DFT results

## Cs2InAlF6 in Fm-3m
r2SCAN meta-GGA results
remark: without LO-TO splitting
highest-frequency Γ mode without LO–TO splitting: 526 1/cm

## Rb2GeF6 in P-3m1
r2SCAN meta-GGA results
remark: without LO-TO splitting
highest-frequency Γ mode without LO–TO splitting: 603 1/cm

## Tl2HgSiSe4 in I-42m
r2SCAN+rVV10 results
remark: without LO-TO splitting
highest-frequency Γ mode without LO–TO splitting: 395 1/cm

## K2TiO3 in Cmcm
HSE06 hybrid DFT results
remark: without LO-TO splitting
highest-frequency Γ mode without LO–TO splitting: 836 1/cm

## Ba2BiScO6 in Fm-3m
r2SCAN meta-GGA results
remark: without LO-TO splitting
highest-frequency Γ mode without LO–TO splitting: 713 1/cm

## sphalerite ZnTe
r2SCAN+rVV10 results
remark: without LO-TO splitting
highest-frequency Γ mode without LO–TO splitting: 181 1/cm
experimental value: highest zone-centre phonon = 177 cm⁻¹ (zinc blende, single crystal, 300 K, off-resonance Raman)

## trigonal K2GeF6
r2SCAN meta-GGA results
remark: without LO-TO splitting
highest-frequency Γ mode without LO–TO splitting: 611 1/cm
experimental value: highest zone-centre phonon = 630 cm⁻¹ (powder, Raman)

## Na2SiO3 in Cmc2_1
HSE06 hybrid DFT results
remark: without LO-TO splitting
highest-frequency Γ mode without LO–TO splitting: 1027 1/cm